When GeHfO3 (space group I4/m) is calculated with DFT (PBEsol), the electron effective mass is 0.43 m_e.

We ran revPBE+D3(BJ) on In3GaAlN5 (space group Cm) and found that its electron effective mass is 0.07 m_e.

We ran r2SCAN meta-GGA on rock-salt RbCl (space group Fm-3m, No. 225) and found that its electron effective mass is 0.42 m_e. Measurements on it find an electron mass of 1.03 m_e (polaron mass, cyclotron resonance).

When Al1 Nb1 O6 Sr2 (space group P4/mmm, No. 123) is calculated with PBE+rVV10L (remark: doubtful), the electron effective mass is 0.39 m_e.

We ran DFT (PBE) on spinel ZnIn2O4 (space group Fd-3m) and found that its electron effective mass is 0.17 m_e.

When O5 Sn1 W1 (space group Pmn2_1, No. 31) (+1.6% uniaxial strain along [001]) is calculated with DFT (PBE), the electron effective mass is 0.70 m_e.

When ordered Zn0.5Cd0.5In2Se4 (space group C2, No. 5) (-0.5% uniaxial strain along [001]) is calculated with DFT (PBEsol), the electron effective mass is 0.10 m_e.

We ran PBEsol+D3(BJ) on a 2D sheet of H6 Na2 Se6 Sn1 and found that its electron effective mass is 0.60 m_e.

We ran DFT-LDA on Cl4 Mg1 Sr1 (space group R-3m, No. 166) and found that its electron effective mass is 0.37 m_e.

We ran DFT (PBEsol) on InFe3O6 (space group R3) (remark: doubtful) and found that its electron effective mass is 3.50 m_e.

We ran DFT (PBEsol) on InGaZnO4 (space group R3m) (+1% biaxial strain in the (0001) plane) and found that its electron effective mass is 0.19 m_e. In the lab, unstrained InGaZnO4 (R-3m) shows an electron mass of 0.2 m_e (Seebeck coefficient against carrier density).

We ran DFT (PBE) on Se3 W1 (space group Pbca, No. 61) and found that its electron effective mass is 0.70 m_e.

When 14H-SiC is calculated with GLLB-SC, the electron effective mass is 0.49 m_e. When SiC (α, P63mc) is measured, the electron mass is 0.6 m_e (averaged effective mass).

When I3 Li1 Pb1 (space group Pm-3m, No. 221) is calculated with DFT (PBE), the electron effective mass is 0.17 m_e.

We ran DFT (PBEsol) on ordered W0.5Mo0.5O3 (space group P2_1, No. 4) (remark: doubtful: this method may have relaxed the cell to another structure than the given one) and found that its electron effective mass is 0.47 m_e.

When ordered In0.25Ga0.75S (space group P3m1, No. 156) is calculated with rev-vdW-DF2, the electron effective mass is 0.17 m_e.